Simulation summary

cation-ordered wurtzite Zn<sub>3</sub>WN<sub>4</sub>; r2SCAN meta-GGA; enthalpy of formation -0.41 eV per atom
marcasite LiO2 (space group Pnnm); r2SCAN meta-GGA; enthalpy of formation -0.99 eV per atom
zinc aluminum oxide (Zn<sub>3</sub>Al<sub>24</sub>O<sub>40</sub>) (space group No. 8); r2SCAN meta-GGA; enthalpy of formation -3.05 eV per atom
HoOF (space group R-3m); r2SCAN meta-GGA; enthalpy of formation -4.28 eV per atom [measured: formation enthalpy -1220 kJ/mol (powder, 298 K, oxide melt drop solution calorimetry)]
Zr<sub>4</sub>SiC<sub>2</sub> (space group No. 63); r2SCAN meta-GGA; enthalpy of formation -0.89 eV per atom
CaPtGa (space group Pnma); r2SCAN meta-GGA; enthalpy of formation -0.99 eV per atom
iron cobalt germanide (Fe<sub>2</sub>Co<sub>2</sub>Ge) (space group No. 166); r2SCAN meta-GGA; enthalpy of formation -0.17 eV per atom
Hf3SnO8 (space group P-1); r2SCAN meta-GGA; enthalpy of formation -3.28 eV per atom
scandium hafnium nitride (ScHf<sub>2</sub>N<sub>2</sub>) (space group No. 71); r2SCAN meta-GGA; enthalpy of formation -1.59 eV per atom
copper cadmium gallium telluride (CuCd<sub>2</sub>GaTe<sub>4</sub>) (space group No. 82); HSE06 hybrid DFT; enthalpy of formation -0.50 eV per atom
holmium platinum arsenide (HoPtAs) (space group No. 194); r2SCAN meta-GGA; enthalpy of formation -1.38 eV per atom
PtAg2 (space group P-3m1); r2SCAN meta-GGA; enthalpy of formation -0.06 eV per atom
ZnAl<sub>2</sub>O<sub>4</sub> spinel; r2SCANh; enthalpy of formation -2.93 eV per atom [measured: formation enthalpy -493.6 kcal/mol, or -3.058 eV/atom (gahnite, 298 K)]
KZn2(BO3)Br2 (space group R32); r2SCAN meta-GGA; enthalpy of formation -1.93 eV per atom
NaTa3O8 (space group P21/c); r2SCAN meta-GGA; enthalpy of formation -3.02 eV per atom
TlBiO3 (space group R3c); r2SCANh; enthalpy of formation -0.96 eV per atom